Calculated properties

compound & symmetry & case & functional & remark & result & measured \\
\hline
Sr2TiOsO6 & Fm-3m & - & PET-OMat-S (machine-learned potential) & - & cell volume per atom 12 Å3/atom & - \\
RbBaAs & P-62m & - & DFT (PBEsol) & - & lowest zone-centre optic mode frequency (negative when imaginary) -33.62 cm^-1 & - \\
Ti2Zr3Si3 & Cmcm, no. 63 & +1% (100) biaxial strain & DFT (r2SCAN) & - & cell length a 3.746 Å; b-axis lattice constant 11.41 Å; lattice constant c 13.52 Å; crystal density 5.216 g/cc; nearest-neighbor distance averaged over all atoms 2.608 Å; smallest first-neighbour distance of zirconium 2.790 Å & - \\
InFeSc3 & Pm-3m, no. 221 & - & PET-OMat-S (machine-learned potential) & without LO-TO splitting & top zone-centre optical mode 244 cm^-1 & - \\
Zr3PdNiCuAl3 & P-6 & - & MACE-MPA-0 (machine-learned potential) & without LO-TO splitting & top zone-centre optical mode 304 cm^-1 & - \\
C14H12N2O4 & P-1, no. 2 & +1.6% (001) biaxial strain & DD-RSH-CAM & - & theoretical minimum vertical band gap 5.897 eV & - \\
SrPbCl6 & R-3m & - & r²SCAN+D3(BJ) & - & crystal density 3.076 g/cc; nearest-neighbor distance averaged over all atoms 2.600 Å; lattice constant c 7.488 Å; average of the 6 shortest interatomic distances from the Pb site 2.546 Å & - \\
Pt2Hf2VS10 & P-3m1, no. 164 & - & r²SCAN+rVV10 & - & total magnetic moment per atom 0.1 μB/atom & - \\
TcCuF6 & R-3 & -0.75% biaxial strain in the (0001) plane & SevenNet-0 (machine-learned potential) & - & cell volume per atom 14 Å3/atom & - \\
Ga7PAs4Sb2 & R3m, no. 160 & - & DFT (PBEsol) & - & Voigt–Reuss–Hill shear modulus 37.75 GPa; VRH Young's modulus 94.58 GPa; elastic stiffness c11 118.6 GPa; elastic stiffness c12 39.80 GPa; elastic stiffness c13 31.62 GPa; elastic stiffness c33 130.9 GPa & - \\
Eu3Si6N4O9 & P3 & - & PBE+U & - & maximum spin magnetic moment on a single atom 6.740 μ_B & - \\
fct PtCo & - & shear strain of +1.12% between the [100] and [001] directions & r²SCAN+SOC & - & total magnetic moment per atom 1.2 μB/atom & unstrained PtCo (P4/mmm): net moment = 1.2 μB/atom \\
BiSn2Zn2AsSb2 & P1, no. 1 & uniaxial strain ∥ [001]: -2.4% & DFT (PBEsol) & - & largest Sn–ligand distance in the first coordination shell 2.877 Å; average Poisson strain 0.702 % & - \\
Ir21B6Sn2 & Fm-3m, no. 225 & pressurized to 20 GPa & DFT (r2SCAN) & - & cell length a 11.29 Å; crystal density 20.00 g/cc; nearest-neighbor distance averaged over all atoms 2.281 Å; smallest first-neighbour distance of iridium 2.222 Å; largest Ir–ligand distance in the first coordination shell 2.672 Å; dilatation ΔV/V -5.182 % & - \\
Ir8Ge & I4/mmm, no. 139 & - & PET-OMat-S (machine-learned potential) & - & elastic stiffness c44 130.1 GPa; Poisson's ratio (Voigt–Reuss–Hill average) 0.357; vL (polycrystal) 4.502 km s⁻¹; speed of sound (shear waves, polycrystal) 2.120 km s⁻¹; Debye temperature (elastic) 290.5 K & - \\
Zn2Cd5Se7 & R3m, no. 160 & +0.5% (0001) biaxial strain & SevenNet-0 (machine-learned potential) & - & total energy per atom referenced to zero strain 0.337 meV/atom; average in-plane stress (tensile positive) 0.382 GPa & - \\
AuSi4 & Ccce, no. 68 & - & MS-PBEl & - & theoretical E_gap 0.0 eV & - \\
Al2YInN4 & P3m1, no. 156 & - & evGW0@r²SCAN & - & theoretical minimum vertical band gap 2.462 eV & - \\
Ga3In2As2Sb3 & R3m, no. 160 & (0001) biaxial strain, ε∥ = +1.6%, ε⊥ = 0 & DFT (PBEsol) & - & theoretical E_gap 0.0 eV & - \\
C2A (Ca2Al2O5) & Ima2, no. 46 & pressurized to 2 GPa & PBEsol0 & - & theoretical E_gap 6.0 eV & - \\
Li3Ge & Fm-3m, no. 225 & - & DFT-LDA & - & enthalpy of formation -0.4 eV per atom & - \\
CaZnSn & P63/mmc & - & WC & - & DOS near EF (about ±0.2 eV) 0.223 states/eV per atom & - \\
SnCo2Fe & P4/mmm, no. 123 & - & DFT (r2SCAN) & - & DOS near EF (about ±0.2 eV) 0.240 states/eV per atom; average electron speed at the Fermi level 6.628 10⁵ m/s; spin polarisation near the Fermi level 20.32 %; maximum spin magnetic moment on a single atom 3.161 μ_B & - \\
VMo3Se3Te5 & P3m1, no. 156 & - & BEEF-vdW & - & DOS near EF (about ±0.4 eV) 0.167 states/eV per atom; spin polarisation near the Fermi level -23.42 %; maximum spin magnetic moment on a single atom 0.904 μ_B & - \\